Calculated properties

1. hexagonal CdSe: r2SCAN meta-GGA cell volume per atom 28.9 A^3/atom; vs measured: volume 28.05 Å³/atom (diffraction)
2. Ga2 In1 P3 (P3m1, No. 156), +1.5% equibiaxial strain in (0001): DFT (PBEsol) harmonic average of the effective mass of holes over crystal directions 0.179 mₑ, E_strained − E_unstrained 4.743 meV atom⁻¹, average in-plane normal stress (+ tensile, − compressive) 2.364 GPa
3. Ga2 La1 O6 Y1 (P4/mmm, No. 123): HSE06@PBE calculated E_gap 4.74 eV
4. cubic elpasolite Rb2KVF6: DFT (PBEsol) average DOS within approximately ±0.2 eV of the Fermi level 0.754 states/eV per atom, spin polarization ratio near the Fermi energy 100 %, largest single-site spin moment (m_max) 1.842 Bohr magnetons
5. ZrSnS3Se (P3m1), +1.5% biaxial strain in the (0001) plane: rev-vdW-DF2 cell volume per atom 24.1 A^3/atom
6. Hf1 O8 Ti3 (Cm, No. 8): DFT (PBE) harmonic average of the effective mass of holes over crystal directions 1.387 mₑ
7. hexagonal diamond Si, +4.5% equibiaxial strain in (0001): optB86b-vdW cell volume per atom 21.9 A^3/atom; vs measured: unstrained Si (Fd-3m): volume 20.02 Å³/atom (298 K, diffraction)
8. CuPt-ordered InGaSb2, [11-20] axis strained uniaxially by -2%: DFT (PBEsol) (remark: without LO-TO splitting) highest-frequency Γ mode without LO–TO splitting 207 cm⁻¹
9. Ge2Si (P-3m1): r2SCAN meta-GGA (remark: without LO-TO splitting) highest-frequency Γ mode without LO–TO splitting 406 cm⁻¹
10. Al6 Co1 Rh1 Ru4 (P4mm, No. 99), +2.25% equibiaxial strain in (001): DFT (PBE) (remark: doubtful) average DOS within approximately ±0.4 eV of the Fermi level 0.568 states/eV per atom
11. Co1 Mn3 Ni4 (Cmmm, No. 65), -1.6% equibiaxial strain in (001): DFT (PBE) a 5.212 Å, unit cell dimension b 13.34 Å, c 2.701 Å, density 8.111 g/cc, mean nearest-neighbour (NN) spacing 2.492 Å, minimum first-shell coordination distance d_min of Co 2.479 Å
12. Br6 K2 Se1 (Fm-3m, No. 225), [110] axis strained uniaxially by -2%: PBEsol+D3(BJ) (remark: doubtful) electron effective mass m* 0.24 mₑ
13. Se1 Sn1 (P63/mmc, No. 194): DFT-LDA formation energy from the elements -0.31 eV per atom; vs measured: Se1 Sn1 (Pnma): formation enthalpy -21.7 kcal/mol (298 K, hot-zone calorimetry)
14. D022 TiAl3: r²SCAN+rVV10 average DOS within approximately ±0.2 eV of the Fermi level 0.406 states/eV per atom, mean carrier speed at the Fermi energy 4.987 10⁵ m/s
15. Ge1 Mn1 Pt1 (P42/mmc, No. 131): r2SCAN meta-GGA net magnetic moment μ 1.46 μB per atom; vs measured: Ge1 Mn1 Pt1 (P-62c): saturation moment per atom 1.1 μB (powder, 1.8 K, SQUID magnetometry)
16. SnGe (P2/c): DFT-LDA a 2.985 Å, unit cell dimension b 7.718 Å, c 4.075 Å, density 7.234 g/cc, mean nearest-neighbour (NN) spacing 2.713 Å, conventional unit-cell parameter β 110.7 degrees
17. VGa3 (Pm-3n), at 15 GPa: rSCAN (remark: not the ground state) net magnetic moment μ 0.63 μB per atom
18. Ir1 Pd1 (R-3m, No. 166), +2.4% (0001) biaxial strain, out-of-plane dimension fixed: DFT (PBEsol) average DOS within approximately ±0.2 eV of the Fermi level 1.267 states/eV per atom, mean carrier speed at the Fermi energy 3.925 10⁵ m/s, E_strained − E_unstrained 32.68 meV atom⁻¹, average in-plane normal stress (+ tensile, − compressive) 14.25 GPa
19. Na2Li2TeSe (R3m): DFT (PBEsol) electron effective mass m* 0.25 mₑ
20. Co2OTe (P3m1), +3.6% uniaxial strain along [11-20], other dimensions held: DFT (PBEsol) net magnetic moment μ 0.65 μB per atom
21. Mg2 Pt1 (Fm-3m, No. 225): DFT (PBE) bulk elastic modulus 70 GPa
22. Li2 O6 P1 Sb1 (R-3, No. 148): r²SCAN+rVV10 cell volume per atom 8.6 A^3/atom
23. LuGaGe (P-6m2): MACE-MPA-0 (machine-learned potential) bulk elastic modulus 75 GPa
24. Al2 Ni1 Ru1 (P4mm, No. 99), [001] axis strained uniaxially by +0.5%: RPBE average DOS within approximately ±0.4 eV of the Fermi level 0.478 states/eV per atom, E_strained − E_unstrained 0.270 meV atom⁻¹, uniaxial stress (tension positive) 1.145 GPa